CrFeCoGa (F-43m): calculated and measured properties

Net moment: calculated: HISS 1.454 μB/atom; DFT-PBEsol 0.503 μB/atom; vdW-DF 0.502 μB/atom; TASK 1.402 μB/atom | lab: 0.5175 μB (saturation moment per atom, cubic quaternary Heusler, LiMgPdSn type, 8 K, magnetisation isotherm)
Lattice constant a: calculated: DFT-PBEsol 5.632 Å | lab: 5.79 Å (polycrystal, 295 K, X-ray diffraction)